Calculated properties

Experiment gives unstrained PbBi6Te10 (R-3m) a = 4.401, c = 102.538 Å (powder X-ray diffraction). Within PBE+D3(BJ), PbBi6Te10 [R-3m] (-2.25% biaxial strain in the (0001) plane) is found to have a lattice constant a of 4.303 Å, a lattice constant c of 104.3 Å, a density of 8.153 g/cm³, a mean distance to the nearest neighbour of 3.093 Å, a shortest distance from Te to its first shell of neighbours of 3.045 Å and a longest distance from Te to its first shell of neighbours of 3.225 Å.
InGaAlSb3 [Imm2] was studied in DFT (PBEsol), where its lattice constant a equals 4.424 Å, its lattice constant b equals 4.431 Å, its lattice constant c equals 18.84 Å, its density equals 5.188 g/cm³ and its mean distance to the nearest neighbour equals 2.692 Å.
Within DFT (PBE), Ti2NbVO8 [Cmm2] (+3.6% strain applied along the [010] axis) is found to have a lattice constant a of 6.581 Å, a lattice constant b of 6.883 Å, a lattice constant c of 5.956 Å, a density of 4.525 g/cm³, a mean distance to the nearest neighbour of 1.919 Å and a shortest distance from O to its first shell of neighbours of 1.868 Å.
Within DFT (PBE), Fe2Pt3Co3 [Cmmm] (at p = 20 GPa) is found to have a lattice constant a of 7.366 Å, a lattice constant b of 7.387 Å, a lattice constant c of 3.574 Å, a density of 14.92 g/cm³, a mean distance to the nearest neighbour of 2.510 Å and a mean distance from the Co site to its 12 nearest neighbours of 2.566 Å.
NaCoCl3 [Cmcm] (under biaxial strain of -0.8% in the (001) plane) was studied in DFT (PBEsol), where its lattice constant a equals 3.529 Å, its lattice constant b equals 11.95 Å, its lattice constant c equals 8.983 Å, its density equals 3.302 g/cm³, its mean distance to the nearest neighbour equals 2.473 Å and its shortest distance from Na to its first shell of neighbours equals 2.772 Å.
DyMn3P3 [Pnma] was studied in DFT (PBE), where its lattice constant a equals 11.07 Å, its lattice constant b equals 3.704 Å and its lattice constant c equals 10.91 Å.
Within DFT (PBE), ScIn4AlN6 [Cm] (-1% strain applied along the [100] axis) is found to have a lattice constant a of 12.65 Å, a lattice constant b of 3.493 Å, a lattice constant c of 8.280 Å, a density of 5.770 g/cm³, a mean distance to the nearest neighbour of 2.065 Å and a shortest distance from Al to its first shell of neighbours of 1.917 Å.
Within DFT (PBEsol), MnFePdNi5 [P4/mmm] (under biaxial strain of -1.5% in the (001) plane) is found to have a lattice constant a of 3.524 Å, a lattice constant c of 7.205 Å, a density of 9.476 g/cm³, a mean distance to the nearest neighbour of 2.489 Å, a shortest distance from Mn to its first shell of neighbours of 2.487 Å and a longest distance from Mn to its first shell of neighbours of 2.492 Å.
When TaSi2 (P6222) is measured, the density is 9.14 g/cm³ (given as specific gravity). Within DFT (PBEsol), TaSi2 [Fddd] is found to have a lattice constant a of 4.764 Å, a lattice constant b of 8.393 Å, a lattice constant c of 8.659 Å, a density of 9.098 g/cm³, a mean distance to the nearest neighbour of 2.543 Å and a shortest distance from Ta to another atom of 2.602 Å.
Within DFT (PBEsol), ordered RuNiSi0.5Ge0.5 [P3m1] (at p = 2.5 GPa) is found to have a lattice constant a of 4.033 Å, a lattice constant c of 5.115 Å, a density of 9.683 g/cm³, a mean distance to the nearest neighbour of 2.429 Å and a mean distance from the Ru site to its first shell of neighbours of 2.626 Å.
Experimentally, unstrained SnSe (Pnma) has a density of 6.18 g/cm³ (theoretical (fully dense) density). beta-SnSe [Cmcm] (under biaxial strain of +1.5% in the (010) plane) was studied in rev-vdW-DF2, where its lattice constant a equals 4.325 Å, its lattice constant b equals 11.74 Å, its lattice constant c equals 4.343 Å, its density equals 5.954 g/cm³, its mean distance to the nearest neighbour equals 2.730 Å and its shortest distance from Sn to its first shell of neighbours equals 2.730 Å.
GeBi2Sb2Te7 [P-3m1] was studied in rev-vdW-DF2, where its lattice constant a equals 4.347 Å, its lattice constant c equals 23.76 Å, its density equals 6.947 g/cm³, its mean distance to the nearest neighbour equals 3.060 Å, its shortest distance from Te to its first shell of neighbours equals 3.011 Å and its longest distance from Te to its first shell of neighbours equals 3.255 Å.
As measured, V4GeS8 (F-43m) has a = 9.657 Å (cubic lacunar spinel, 300 K, synchrotron powder XRD) and a density of 3.932 g/cm³ (cubic, calculated from X-ray cell). Within DFT (PBE), cubic V4GeS8 is found to have a lattice constant a of 9.706 Å, a density of 3.871 g/cm³ and a mean distance to the nearest neighbour of 2.292 Å.
Within DFT (PBEsol), simple cubic Sn is found to have a lattice constant a of 3.034 Å.
As measured, unstrained MnSnTa2O8 (wodginite, C2/c) has a density of 7.69 g/cm³ (single crystal, natural mineral). Within DFT (PBEsol), MnSnTa2O8 [C2/m] (+1.6% biaxial strain in the (100) plane) is found to have a lattice constant a of 8.666 Å, a lattice constant b of 6.031 Å, a lattice constant c of 6.718 Å, a density of 6.285 g/cm³, a mean distance to the nearest neighbour of 1.878 Å and a shortest distance from Sn to its first shell of neighbours of 2.027 Å.
Within PBE+D3(BJ), ordered In0.5Ga0.5Se0.5Te0.5 [P3m1] is found to have a lattice constant a of 4.058 Å, a lattice constant c of 33.20 Å, a density of 5.487 g/cm³ and a mean distance to the nearest neighbour of 2.645 Å.
Bi2TiAlO6 [Fm-3m] was studied in r2SCAN meta-GGA, where its lattice constant a equals 7.711 Å, its density equals 8.531 g/cm³, its mean distance to the nearest neighbour equals 2.066 Å, its shortest distance from O to its first shell of neighbours equals 1.893 Å and its longest distance from O to its first shell of neighbours equals 1.962 Å.
WPdGe [P-62m] was studied in DFT (PBE), where its lattice constant a equals 6.329 Å, its lattice constant c equals 4.000 Å, its density equals 13.03 g/cm³ and its mean distance to the nearest neighbour equals 2.499 Å.
Experimentally, unstrained SiC (3C zincblende, F-43m) has a = 4.4 Å (300 K). Experimentally, unstrained SiC (β, F-43m) has a density of 3.2 g/cm³ (powder). Within DFT (PBE), 3C-SiC [F-43m] (under biaxial strain of -1% in the (111) plane) is found to have a lattice constant a of 4.352 Å, a density of 3.232 g/cm³, a mean distance to the nearest neighbour of 1.881 Å, a shortest distance from C to its first shell of neighbours of 1.881 Å, a longest distance from C to its first shell of neighbours of 1.893 Å and a strain normal to the (111) plane of 0.203 %.
Within r2SCAN meta-GGA, Sn7Si [Cm] is found to have a lattice constant a of 16.85 Å, a lattice constant b of 4.527 Å, a lattice constant c of 7.847 Å, a density of 5.380 g/cm³, a mean distance to the nearest neighbour of 2.728 Å and a β of the conventional cell of 117.6 °.
ScBi2FeO6 [R3] (+2.4% strain applied along the [0001] axis) was studied in DFT (PBEsol), where its lattice constant a equals 5.621 Å, its lattice constant c equals 14.41 Å, its density equals 7.768 g/cm³, its mean distance to the nearest neighbour equals 2.056 Å, its shortest distance from Bi to its first shell of neighbours equals 2.283 Å and its longest distance from Bi to its first shell of neighbours equals 2.502 Å.
In the lab, InSb (F-43m) shows a density of 5.77 g/cm³ (300 K). In the lab, InSb (P63mc) shows a = 4.571, c = 7.522 Å (nanostructure, X-ray diffraction). Within DFT (PBE), wurtzite InSb is found to have a lattice constant a of 4.662 Å, a lattice constant c of 7.670 Å, a density of 5.443 g/cm³ and a mean distance to the nearest neighbour of 2.860 Å.
Within DFT (PBEsol), HfNb2TiC4 [C2/m] is found to have a lattice constant a of 10.45 Å, a lattice constant b of 3.148 Å, a lattice constant c of 5.450 Å, a density of 8.656 g/cm³, a mean distance to the nearest neighbour of 2.201 Å and a β of the conventional cell of 99.97 °.
Nb3WO8 [P2/m] (under biaxial strain of -2% in the (001) plane) was studied in r2SCAN meta-GGA, where its lattice constant a equals 4.860 Å, its lattice constant b equals 2.773 Å, its lattice constant c equals 10.14 Å, its density equals 7.175 g/cm³, its mean distance to the nearest neighbour equals 1.990 Å and its shortest distance from Nb to its first shell of neighbours equals 1.995 Å.